First-principles data

1. EuPtTiTe₅ (P2₁/m): r2SCAN average volume per atom 29.3 A^3/atom
2. CuSc₂O₃(TeO₃) (Pc): r2SCAN+rVV10 average volume per atom 11.7 A^3/atom
3. ordered Sr₀.₂Ca₀.₈O (I4/m): r2SCAN average volume per atom 14.5 A^3/atom
4. ErMo₃ (Pmc2₁): r2SCAN average volume per atom 19.0 A^3/atom
5. Sb₄As₂Te₃ (P3̄m1): r2SCAN+D4 average volume per atom 29.6 A^3/atom
6. dialuminum triselenide (R3̄c): r2SCAN average volume per atom 20.5 A^3/atom [measured: Al2Se3 (Cc): volume 24.63 Å³/atom (diffraction)]
7. Ca₄AuSb₃ (P6₃/mmc): r2SCAN average volume per atom 31.3 A^3/atom
8. α-manganese(II) orthogermanate: HSE06 average volume per atom 12.2 A^3/atom